PBE predicts that MnFeCo3Pt3 [Pmmm] (remark: doubtful) has a mean atomic volume of 13.3 Å^3/atom.

PBE predicts that ordered Mo0.75W0.25Si2 [Immm, No. 71] has a unit cell dimension a of 4.555 angstrom, a cell parameter along the b axis of 7.871 angstrom, a cell length c of 9.109 angstrom, a volumetric mass density of 7.083 g/cm³ and a mean nearest-neighbor separation of 2.604 angstrom.

PBEsol predicts that Y3Sc4GaN8 [Pmmm, No. 47] (uniaxially strained by +1% along [100]) (remark: doubtful: the gap is so narrow that the bands may be crossed or inverted) has a theoretical minimum direct band gap of 0.071 eV.

PBE predicts that PbSnC2 [P3m1, No. 156] has a mean atomic volume of 17.6 Å^3/atom.

PBE predicts that B1-MoN has a mean atomic volume of 10.2 Å^3/atom. Experiment gives MoN (P63mc) a volume of 10.01 Å³/atom (diffraction).

PET-OMAD-S (machine-learned potential) gives MgIr2O4 [Fd-3m] (+3% biaxial strain in the (001) plane) a lowest zone-center optical phonon frequency (negative if imaginary) of 120.3 1/cm.

revTPSS predicts that Na2HCl [R-3m, No. 166] has a formation energy from the elements of -1.03 eV atom⁻¹.

PBEsol predicts that InScO3 [P3m1, No. 156] has an electron effective mass of 0.34 mₑ.

PBE predicts that ordered InP0.5Sb0.5 [R3m, No. 160] (uniaxially strained by +1.2% along [1-100]) has a mean atomic volume of 31.5 Å^3/atom.

PBEsol predicts that CoPd [R-3m, No. 166] (P = 4.5 GPa) has a volume strain ε_V of -1.981 %.

MS2 gives LaCu2 [P6/mmm, No. 191] an electronic density of states near the Fermi level (within about 0.2 eV) of 0.601 states/eV per atom.

r2SCAN gives Hf3CN2 [P2_1/m, No. 11] ((001) plane strained biaxially by +2%, remaining dimensions unchanged) an electronic density of states near the Fermi level (within about 0.4 eV) of 0.250 states/eV per atom, an energy difference ΔE with respect to the unstrained lattice of 18.23 meV atom⁻¹ and a mean biaxial stress (tension positive) of 12.15 GPa.

PET-MAD-S 1.6 (machine-learned potential) gives Li2PbIn [I4/mmm, No. 139] a mean atomic volume of 20.8 Å^3/atom.

PET-OMat-S (machine-learned potential) gives InN [F-43m] (-1% biaxial strain in the (001) plane) a mean atomic volume of 16.0 Å^3/atom. In the lab, unstrained InN (P63mc) shows a volume of 15.39 Å³/atom (diffraction).

PBEsol predicts that polar orthorhombic HfO2 [Pca2_1, No. 29] has a ΔE vs. fluorite phase of -48.01 meV atom⁻¹.

PET-MAD-S 1.6 (machine-learned potential) gives PbSiGe2 [P3m1] (+0.75% biaxial strain in the (0001) plane) a mean atomic volume of 26.7 Å^3/atom.

PBE predicts that Sr2HfSnO6 [I4/m, No. 87] has a mean atomic volume of 13.8 Å^3/atom.

LAK gives LaOs3Si2 [P6/mmm] (remark: doubtful) an electronic density of states near the Fermi level (within about 0.2 eV) of 0.753 states/eV per atom.

PBEsol predicts that Pb2ZrHfSe6 [Cm, No. 8] has a formation energy from the elements of -0.80 eV atom⁻¹.

PBE0 gives Lu4Ti3O12 [R-3] (-3% biaxial strain in the (0001) plane) a theoretical minimum direct band gap of 5.550 eV.

PBE+U gives CsCrF5 [Pmc2_1, No. 26] a mean atomic volume of 18.6 Å^3/atom.

PBEsol predicts that FeCoGa2 [P4/mmm, No. 123] (uniaxially strained by -3.6% along [110]) has an electronic density of states near the Fermi level (within about 0.2 eV) of 0.744 states/eV per atom, an average electron speed at the Fermi level of 2.655 10⁵ m/s, a spin polarization ratio near the Fermi energy of -51.33 %, a max. atomic spin moment m_s of 0.518 μB and an applied uniaxial stress (σ > 0 for tension) of -9.948 GPa.

PBE gives PdPt3SiGe3 [Pm, No. 6] an electronic density of states near the Fermi level (within about 0.2 eV) of 0.280 states/eV per atom.

PBE+rVV10L predicts that Cd2WMoO8 [P2] (+2.4% uniaxial strain along [001]) has an energy difference ΔE with respect to the unstrained lattice of 3.244 meV atom⁻¹ and an applied uniaxial stress (σ > 0 for tension) of 3.454 GPa.

PBEsol predicts that NiAl7 [P-6m2, No. 187] has a unit cell dimension a of 2.832 angstrom, a cell length c of 17.59 angstrom, a volumetric mass density of 3.365 g/cm³ and a mean nearest-neighbor separation of 2.685 angstrom.

PBEsol gives Sr2ZrRuO6 [I4/m, No. 87] (under biaxial strain of +3.6% in the (001) plane) an electronic density of states near the Fermi level (within about 0.2 eV) of 0.271 states/eV per atom, a spin polarization ratio near the Fermi energy of -89.84 %, a max. atomic spin moment m_s of 1.395 μB, an energy difference ΔE with respect to the unstrained lattice of 31.86 meV atom⁻¹ and a mean biaxial stress (tension positive) of 10.72 GPa.

GFN1-xTB (tight binding) gives SnSi7 [Amm2] (-2% biaxial strain in the (001) plane) a mean atomic volume of 22.5 Å^3/atom.

EAM (force field) gives γ-TiCu [P4/nmm, No. 129] a mean atomic volume of 14.8 Å^3/atom. Experimentally, it has a volume of 14.22 Å³/atom (diffraction).

PET-MAD-S 1.6 (machine-learned potential) gives face-centered cubic Pt a shear modulus (VRH average) of 29.00 GPa, a Hill Young's modulus E_H of 83.25 GPa, an elastic stiffness coefficient c11 of 242.2 GPa, an elastic stiffness coefficient c12 of 201.1 GPa, an elastic stiffness coefficient c44 of 36.51 GPa and a ν_H of 0.435. Experiment gives it a shear modulus of 61 GPa (fcc, commercial purity), a Young's modulus of 168 GPa (fcc), a C11 of 346.7 GPa (single crystal, 300 K), a C12 of 251 GPa (fcc), a C44 of 76.5 GPa (single crystal, 300 K) and a Poisson's ratio of 0.38 (fcc, commercial purity).

r2SCAN predicts that MgGe2HfO5 [P3m1, No. 156] (remark: doubtful: it includes the strain energy of another functional's geometry) has a formation energy from the elements of -2.04 eV atom⁻¹.

LAK predicts that Ta2Nb2VN5 [C2/m, No. 12] (remark: doubtful: it includes the strain energy of another functional's geometry) has a formation energy from the elements of -0.90 eV atom⁻¹.

Stillinger-Weber (force field) gives Cd3Zn3S5Se [P3m1, No. 156] an elastic stiffness coefficient c44 of 33.15 GPa.